First-principles data

At the DFT-r2SCAN level, the (10-10) face of La3FeAl3Si2 (P-62m) (6.1 Å film) shows a DOS within ~0.2 eV of EF of 0.502 states/eV per atom, a degree of spin polarisation around EF of -29.09 % and a maximum local spin moment of 2.634 μB.

At the DFT-r2SCAN level, a neutral Ga-on-Sb antisite (site 5 of 5) in Ga4AlSb5 (Cm) (30-atom cell, from the pure elements) (remark: doubtful: it includes the strain energy of another functional's geometry) shows an energy of formation of 1.27 eV.

Experimentally, K3Ag3As2 (R-3m) has a = 5.99, c = 21.35 Å (diffraction). At the DFT-HSE06 level, K3Ag3As2 (R-3m) shows a density ρ of 4.295 g/cm3, a mean nearest-neighbour (NN) spacing of 2.905 Å, an a of 6.071 Å, a cell length c of 21.47 Å and an average distance d_avg from As to the 3 nearest atoms of 2.555 Å.

At the DFT-PBEsol level, a Zn-on-Ir substitution (site 2 of 3) in Ir3Co4Pt (P4mm) (8.33% Zn) shows a DOS within ~0.4 eV of EF of 1.250 states/eV per atom, a degree of spin polarisation around EF of -19.48 %, a net spin magnetisation per cell of 22.75 μB and a maximum local spin moment of 1.761 μB.

According to DFT-PBEsol, MnFe3PdNi5 (Pmm2) has a net magnetic moment μ of 1.38 μ_B/atom.

Measurements on FeB (Pnma) find an ordered moment of 1.1 μB (for Fe, 4 K, magnetisation). At the DFT-HSE06 level, FeB (Cmcm) (remark: doubtful: the cell isn't fully relaxed) shows a DOS within ~0.4 eV of EF of 0.278 states/eV per atom, a degree of spin polarisation around EF of -9.51 % and a maximum local spin moment of 2.948 μB.

According to DFT (LDA), the (110) face of NbRhAu (I4mm) (7.1 Å film) (remark: doubtful: it includes the strain energy of another functional's geometry) has a surface energy per unit area of 1.89 J/m².

According to DFT-HSE06, willemite (Zn2SiO4) has a harmonic average of the effective mass of holes over crystal directions of 2.934 m_e.

According to r²SCAN+SOC, the (010) face of SrZn2Sn2 (P2_1/m) (4.5 Å film) has an E_vac − EF of 3.76 eV.

At the DFT-HSE06 level, BaPdMnGa (Cm) shows a computed bandgap of 0.00 eV.

At the DFT-r2SCAN level, a Zr-on-Pt substitution in cooperite (PtS) (1 in 16) shows a ΔE_sub of -1.01 eV.

According to DFT-HSE06, the (11-20) face of RaSnF6 (R-3) (3.8 Å film) has an electron affinity of 2.81 eV.